Calculated properties

Compound; Space group; System; Theory; Volume [Å³ per atom]; experimental value
Hf₂SnN MAX phase; P6₃/mmc, hexagonal; -; r2SCAN; 17; -
Co2PdPt; P4/mmm; -; r2SCAN; 13; -
Ge2 Ir1 Pt1; P2₁/m, monoclinic; -; r2SCAN; 16; -
CdBe4Te5; Imm2; -; r2SCAN+rVV10; 24; -
Ni1 O4 Rh2; Imma, orthorhombic; -; r2SCAN+U; 11; -
Ga1 La3 O6; Ia3̄, cubic; NSP calculation; r2SCAN+rVV10; 16; -
cubic Sc₂O₃; Ia3̄, cubic; -; r2SCAN; 12; volume 11.92 Å³/atom (diffraction)
ZnBe4Se5; P21; -; r2SCAN+rVV10; 18; -
Mg1 Ta1 Zn6; Fm3̄m, cubic; -; r2SCAN; 15; -
C6 Ga4 Nb9; P3̄1m, trigonal; -; r2SCAN; 16; -
Ba1 Hf1 Nb1 O6 Sr1; F4̄3m, cubic; -; r2SCAN; 14; -
Bi1 Ir3 O14 Pb3 Rh1; R3̄m, rhombohedral; -; r2SCAN; 12; -
LiAg3Ti2O6; C2/m; -; vdW-DF-cx; 12; -
KAlO2; R-3m; -; r2SCAN; 11; KAlO2 (Pbca): volume 14.35 Å³/atom (300 K, diffraction)
ZnV2O4(OH)2; Pnma; -; r2SCAN; 9; -
ordered SiSe₀.₅S₁.₅; C2, monoclinic; -; r2SCAN; 25; -